DFT results

zinc-blende AlAs (space group No. 216), under biaxial strain of -0.75% in the (110) plane | GFN1-xTB (tight binding) | volume 21.5 Å³ per atom [observed: unstrained AlAs (F-43m): volume = 22.67 Å³/atom (diffraction)]
CLaRu (space group No. 129) | GGA-PBEsol | volume 18.8 Å³ per atom
B2PSb (space group R3m), +3% uniaxial strain along [0001] | PBE+D3 | volume 15.1 Å³ per atom
AlAs2Ga (space group No. 166) | GGA-PBEsol | volume 18.5 Å³ per atom
NiZr2 (space group No. 140), at a pressure of 3 GPa | r²SCAN | volume 17.9 Å³ per atom [observed: NiZr2 (I4/mcm) at ambient pressure: volume = 18.47 Å³/atom (diffraction)]
HfN2Ti (space group No. 166) | r²SCAN | volume 10.6 Å³ per atom
zinc-blende GaP (space group No. 216), under biaxial strain of +0.8% in the (001) plane | GGA-PBEsol | volume 20.2 Å³ per atom [observed: unstrained GaP (F-43m): volume = 20.24 Å³/atom (diffraction)]
CsCl-type YZn | DFT-LDA | volume 20.9 Å³ per atom [observed: volume = 22.56 Å³/atom (diffraction)]
wurtzite GaN (space group P63mc) | GFN1-xTB (tight binding) | volume 13.0 Å³ per atom [observed: volume = 11.52 Å³/atom (diffraction)]
C3Ta2Zr (space group No. 139) | DFT-LDA | volume 11.3 Å³ per atom
cooperite (PtS), -1.5% [001] uniaxial strain | DFT-LDA | volume 18.0 Å³ per atom [observed: unstrained PtS (P42/mmc): volume = 18.36 Å³/atom (diffraction)]
B1 ClRb | GGA-PBE | volume 37.5 Å³ per atom [observed: volume = 35.63 Å³/atom (diffraction)]
Mo3N4Ta (space group No. 187) | r2SCAN+SOC | volume 10.2 Å³ per atom
AsGaInP (space group No. 160) | GGA-PBEsol | volume 24.0 Å³ per atom
TiHfCO (space group P4/mmm) | GGA-PBEsol | volume 10.8 Å³ per atom
fcc Ir (space group No. 225), at a pressure of 4 GPa | MEAM (force field) | volume 14.0 Å³ per atom [observed: Ir (Fm-3m) at ambient pressure: volume = 14.15 Å³/atom (diffraction)]
HgY (space group No. 221) | PET-OMAD-S (machine-learned potential) | volume 24.6 Å³ per atom [observed: volume = 24.92 Å³/atom (diffraction)]
Ga2Li3 (space group No. 166) | r²SCAN | volume 14.9 Å³ per atom [observed: volume = 15.30 Å³/atom (diffraction)]
sudburyite (PdSb) | MACE-MPA-0 (machine-learned potential) | volume 21.1 Å³ per atom [observed: volume = 20.10 Å³/atom (diffraction)]
Ti2In (space group I4/mmm) | DFT-LDA | volume 17.5 Å³ per atom
L21 AlCu2Ti, at a pressure of 4 GPa | PET-OMAD-S (machine-learned potential) | volume 12.8 Å³ per atom [observed: AlCu2Ti (Fm-3m) at ambient pressure: volume = 13.66 Å³/atom (diffraction)]
face-centered cubic Pt | DFT-LDA | volume 14.7 Å³ per atom [observed: volume = 15.08 Å³/atom (diffraction)]
rock-salt HfC (space group Fm-3m), -0.5% biaxial strain in the (110) plane | GGA-PBE | volume 12.5 Å³ per atom
wurtzite HgS | GGA-PBEsol | volume 25.5 Å³ per atom [observed: HgS (F-43m): volume = 25.05 Å³/atom (diffraction)]
defect chalcopyrite Al2HgSe4 | PET-MAD-S 1.6 (machine-learned potential) | volume 26.1 Å³ per atom [observed: volume = 24.99 Å³/atom (diffraction)]
MgPbSeTe (space group No. 160) | PET-OMAD-S (machine-learned potential) | volume 26.9 Å³ per atom
LiPZn (space group No. 216), at a pressure of 4 GPa | GGA-PBEsol | volume 14.5 Å³ per atom [observed: LiPZn (F-43m) at ambient pressure: volume = 16.08 Å³/atom (diffraction)]
Au2Bi (space group Fd-3m), at 6 GPa | r2SCAN+D3(BJ) | volume 20.2 Å³ per atom [observed: Au2Bi (Fd-3m) at ambient pressure: volume = 20.87 Å³/atom (diffraction)]
AlBGa2N4 (space group No. 111) | PET-OMat-S+D3(BJ) (machine-learned potential) | volume 9.6 Å³ per atom
hexagonal diamond Si (space group No. 194), under biaxial strain of +3% in the (0001) plane | GGA-PBE | volume 21.5 Å³ per atom [observed: unstrained Si (Fd-3m): volume = 20.02 Å³/atom (298 K, diffraction)]
LaRu2Si2 (space group No. 139) | PET-MAD-S 1.6 (machine-learned potential) | volume 18.0 Å³ per atom
CSi3 (space group No. 115) | GGA-PBEsol | volume 14.5 Å³ per atom